Computed values

When SrMn₂N₃ (space group Cmcm, orthorhombic) (-1.5% (010) biaxial strain) is calculated with PBEsol+DMFT, the theoretical band gap is 0.00 eV.
Experiment gives ZnSe0.5Te0.5 (alloy, F-43m) a band gap of 2.3 eV. When Zn₂SeTe (space group R3m, rhombohedral) (R3m ordered phase, 12% dissimilar pairs) is calculated with DFT-HSE06, the theoretical band gap is 1.39 eV.
We ran DFT-HSE06 on UPt2Al3 (space group P6/mmm) (remark: not the ground state) and found that its theoretical band gap is 0.00 eV.
We ran DFT-PBEsol on Pb₂MgSn₂S₅ (space group R-3m, rhombohedral) and found that its theoretical band gap is 0.00 eV.
We ran DFT-r2SCAN on cubic perovskite SrTaO3 (space group Pm-3m) (+1.5% biaxial strain in the (110) plane) and found that its theoretical band gap is 0.00 eV.
Experimentally, SnSe (orthorhombic Pnma layered) has a band gap of 0.86 eV (300 K, earlier reports). When rock-salt SnSe (space group Fm-3m) is calculated with WC, the theoretical band gap is 0.00 eV.
Measurements on SnO2 (phase not stated) find a band gap of 3.6 eV (bulk, approximate). When anatase-type stannic oxide (space group I4₁/amd, tetragonal) is calculated with revPBE0, the theoretical band gap is 4.22 eV.
When R-13 (CClF₃) (space group Cmc2₁, orthorhombic) (at p = 6 GPa) is calculated with DD-r2SCANH, the theoretical band gap is 11.59 eV.